Simulation summary

At the MACE-MPA-0+D3(BJ) (machine-learned potential) level, trigonal InGaSb2 [P3m1] shows a formation enthalpy of -0.07 eV/atom.
Experiment gives unstrained BaS (NaCl structure, Fm-3m) a smallest direct gap of 3.94 eV (2 K, at X). According to HSE06@PBE, rock-salt BaS [Fm-3m] (+1.5% biaxial strain in the (001) plane) has a calculated minimum direct energy gap of 3.197 eV.
At the r²SCAN level, hexagonal PdFe5 [P-6m2] shows a DOS near EF (about ±0.2 eV) of 0.972 states/eV per atom, a spin polarization P close to the Fermi level of -71.23 % and a maximum local spin moment of 2.846 μB.
At the GGA-PBEsol level, InGa2As2Sb [P3m1] (-2.4% uniaxial strain along [1-100]) shows an E_strained − E_unstrained of 3.697 meV per atom and a uniaxial normal stress (compression negative) of -1.469 GPa.
According to DFT-LDA, a sheet of GeSb2S4 (remark: doubtful: the gap is so narrow that the bands may be crossed or inverted) has a calculated band-gap energy of 0.03 eV.
At the MACE-MPA-0 (machine-learned potential) level, monoclinic PtNi3SiGe3 [Pm] shows a softest optical mode frequency at q = 0 (negative if unstable) of 83.05 cm^-1.
According to GGA-PBEsol, a sheet of TaSTe (remark: doubtful) has an electron work function of 4.17 eV.
Experimentally, SiO2 (cristobalite) has a formation enthalpy of -909.5 kJ/mol (298 K, marked uncertain). According to SevenNet-l3i5 (machine-learned potential), tetragonal silicon dioxide [I41/amd] has a formation enthalpy of -2.52 eV/atom.
At the GGA-PBEsol level, Mn2Rh3Au3 [P-4m2] shows a density of 14.26 g cm⁻³, an avg. NN distance rNN of 2.715 angstrom, a unit-cell parameter a of 3.886 angstrom, a c-axis length of 7.784 angstrom and a ⟨d⟩ from the Rh site to its 12 NNs of 2.740 angstrom.
According to GGA-PBEsol, hexagonal Y2NiCoO6 [P-6m2] (remark: not the ground state) has a formation enthalpy of -2.20 eV/atom.
According to GGA-PBE, trigonal Zn2NiO3 [P-3m1] has a magnetization M of 0.00 μ_B/atom.
At the rev-vdW-DF2 level, orthorhombic WMo3Te8 [Pmm2] (under biaxial strain of +1% in the (010) plane) shows an E_strained − E_unstrained of 2.442 meV per atom and a ⟨σ∥⟩ (tension positive) of 1.490 GPa.
At the PBE+D3(BJ) level, Janus SnSSe shows a formation enthalpy of -0.45 eV/atom.
At the GW (G0W0@PBE) level, tetragonal Al4P2AsSb [P-42m] (-1.2% uniaxial strain parallel to [110]) shows a calculated band-gap energy of 1.04 eV.
According to r²SCAN, Ga4TeSeS2 [P3m1] (remark: doubtful: it includes the strain energy of another functional's geometry) has a formation enthalpy of -0.61 eV/atom.
According to PET-OMat-S (machine-learned potential), CsNaAu2 [P4/mmm] has a softest optical mode frequency at q = 0 (negative if unstable) of 36.33 cm^-1.
At the rev-vdW-DF2 level, GeSi3C3Sn [P3m1] (+2% biaxial strain in the (0001) plane) shows a unit-cell parameter a of 3.282 angstrom, a c-axis length of 25.31 angstrom, a density of 4.382 g cm⁻³, an avg. NN distance rNN of 2.012 angstrom, a minimum first-shell coordination distance d_min of Sn of 2.065 angstrom and a maximum first-shell bond length around tin of 2.280 angstrom.
At the r²SCAN level, MoReS2Te2 [P3m1] (remark: doubtful: it includes the strain energy of another functional's geometry) shows a formation enthalpy of -0.30 eV/atom.
At the GGA-PBEsol level, trigonal IrCo2 [P-3m1] shows a volume per atom of 11.9 Å^3/atom.
At the GGA-PBEsol level, rhombohedral In4GaP3Sb2 [R3m] (under biaxial strain of -0.75% in the (0001) plane) shows an out-of-plane strain normal to (0001) of 0.455 %.
According to PET-OMat-S (machine-learned potential), InGa3O6 [Cm] (+0.8% uniaxial strain along [001]) has a volume per atom of 11.9 Å^3/atom.
According to rev-vdW-DF2, trigonal WHfSSe3 [P3m1] has a volume per atom of 21.8 Å^3/atom.
As measured, Ta (Im-3m) at ambient pressure has a volume of 18.06 Å³/atom (diffraction). According to EAM (force field), body-centered cubic tantalum metal (1.5 GPa) has a volume per atom of 17.9 Å^3/atom.
At the r2SCAN+D3(BJ) level, orthorhombic Ag5PS4I2 [Amm2] shows an electron band mass of 0.23 m₀.
At the MACE-MPA-0+D3(BJ) (machine-learned potential) level, In9Al2GaTe3Se9 [P31m] (+2% biaxial strain in the (0001) plane) shows an E_strained − E_unstrained of 5.849 meV per atom and a ⟨σ∥⟩ (tension positive) of 1.486 GPa.
According to GGA-PBEsol, trigonal FePtNi4 [P3m1] (under biaxial strain of +0.5% in the (0001) plane) has a unit-cell parameter a of 2.573 angstrom, a c-axis length of 12.19 angstrom, a density of 11.54 g cm⁻³, an avg. NN distance rNN of 2.463 angstrom, a minimum first-shell coordination distance d_min of Ni of 2.430 angstrom and a maximum first-shell bond length around nickel of 2.664 angstrom.
According to DFT-LDA, trigonal CdZnS2 [P3m1] (remark: doubtful: it includes the strain energy of another functional's geometry) has an energy relative to the R3m phase of 1.52 meV per atom.
According to PBE+D3(BJ), Mo4S7Se [P3m1] (-1.5% biaxial strain in the (0001) plane, other dimensions held) has a reciprocal of the direction-averaged inverse hole effective mass of 1.079 m₀, an E_strained − E_unstrained of 7.520 meV per atom and a ⟨σ∥⟩ (tension positive) of -4.430 GPa.
At the GGA-PBE level, Ba2YNbO6 [Fm-3m] (+1.5% uniaxial strain along [111]) shows an E_strained − E_unstrained of 1.638 meV per atom and a uniaxial normal stress (compression negative) of 2.385 GPa.
At the GGA-PBE level, monoclinic In4Ga2P3As3 [Cm] (under biaxial strain of -1% in the (001) plane) shows an E_strained − E_unstrained of 1.949 meV per atom and a ⟨σ∥⟩ (tension positive) of -1.179 GPa.
At the PBE+D3 level, trigonal In4TeSeS2 [P3m1] shows a formation enthalpy of -0.49 eV/atom.
According to GGA-PBE, trigonal AlB3N4 [P3m1] (biaxially strained by +2% in the (11-20) plane, cell otherwise fixed) has an avg. NN distance rNN of 1.613 angstrom, a minimum first-shell coordination distance d_min of N of 1.552 angstrom and a maximum first-shell bond length around nitrogen of 1.694 angstrom.